crystal & symmetry & case & theory & remark & result & experiment \\
\hline
GeSSe & Pmm2, No. 25 & ultrathin sheet, 1 layer & r2SCAN+D3(BJ) & - & ΔE_f -0.27 eV atom⁻¹ & - \\
Ba2Bi2O7 & Imma & - & DD-RSH-CAM & - & calculated maximum bandgap in the neighbourhood of the Fermi energy 2.269 eV; calculated energy gap between occupied and unoccupied states 2.269 eV & - \\
Mg2Ti3AlS8 & R-3m, No. 166 & neutral V_S (next to 1 Al, 1 Mg and 2 Ti), 28-atom cell & HSE06 hybrid DFT & - & DOS within ~0.4 eV of E_F 0.056 states/eV per atom; spin polarisation in the vicinity of the Fermi level 70.12 %; net spin magnetization integrated over the cell 8 μ_B; maximum spin magnetic moment on a single atom 1.224 μ_B & - \\
In2GaAlTe4(100) surface & I-42m, No. 121 & 8.3 Å film & PET-OMat-S (machine-learned potential) & - & surface energy σ 0.10 J m-2 & - \\
hexagonal GeSb4Te7 & P-3m1 & W substituting for Sb (site 2 of 2), 1 in 16 & r2SCAN+rVV10 & - & calculated maximum bandgap in the neighbourhood of the Fermi energy 0.270 eV; calculated energy gap between occupied and unoccupied states 0.270 eV & GeSb4Te7 (amorphous): optical gap = 0.5 eV (film, optical transmission) \\
Cu2Sb3(10-11) surface & R-3c, No. 167 & 8.4 Å film & HSE06 hybrid DFT & - & calculated band-gap energy 0.00 eV & - \\
Ba4Ir3RhSb4F4 & I-42m & - & PET-MAD-S 1.6 (machine-learned potential) & - & shear modulus (VRH average) 25.75 GPa; VRH Young's modulus 67.20 GPa; highest phonon frequency at q = 0 for the cell used in the calculation 281.6 1/cm; BaRhSbF–BaIrSbF mixing energy (P4/nmm endmembers as reference) -1.956 meV atom⁻¹; Poisson's ratio ν_H in the Hill approximation 0.305; polycrystalline P-wave velocity 3.351 km s⁻¹ & - \\
Fe3Ga & I4/mmm, No. 139 & - & DFT (PBEsol) & - & C13 189.2 GPa; C33 229.2 GPa; C44 154.1 GPa; maximum spin magnetic moment on a single atom 2.409 μ_B; Poisson's ratio ν_H in the Hill approximation 0.339; polycrystalline P-wave velocity 5.904 km s⁻¹ & Fe3Ga (Fm-3m): ordered moment = 1.7 μB (for Fe) \\
Ba5Co5O14 & P-3m1, No. 164 & - & LDA+U & - & maximum spin magnetic moment on a single atom 2.978 μ_B & - \\
rutile IrO2 & - & Cd_Ir, 1 in 8 & OFR2 & doubtful: it includes the strain energy of another functional's geometry & substitution energy E_sub 0.91 eV & - \\
BeCd4Te5 & I-4, No. 82 & As_Te (next to 4 Cd), 1 in 20 & r2SCAN meta-GGA & - & calculated maximum bandgap in the neighbourhood of the Fermi energy 1.528 eV; calculated energy gap between occupied and unoccupied states 0.000 eV & - \\
Ca4IrZn & C2/c & - & HSE06 hybrid DFT & doubtful: it includes the strain energy of another functional's geometry & ΔE_f -0.24 eV atom⁻¹ & - \\
Ni3Cu3Al2 & P3m1, No. 156 & Sn_Al (next to 6 Al and 6 Cu), 25% Sn & DFT (PBEsol) & - & DOS within ~0.4 eV of E_F 0.817 states/eV per atom; spin polarisation in the vicinity of the Fermi level -37.39 %; net spin magnetization integrated over the cell 2.613 μ_B; maximum spin magnetic moment on a single atom 0.620 μ_B & - \\
TaNbC2 & P-6m2 & - & GAM & doubtful: the k-mesh, or the interpolation on it, may be too coarse & DOS within ~0.4 eV of E_F 0.392 states/eV per atom & - \\
SrZn2AlSi & I4mm, No. 107 & neutral V_Sr, 25-atom cell & r2SCAN+SOC & - & DOS within ~0.4 eV of E_F 0.277 states/eV per atom & - \\
Cu3Sn & P63/mmc & Re substituting for Sn, 1 in 6 & DFT (PBEsol) & - & DOS within ~0.4 eV of E_F 0.391 states/eV per atom & - \\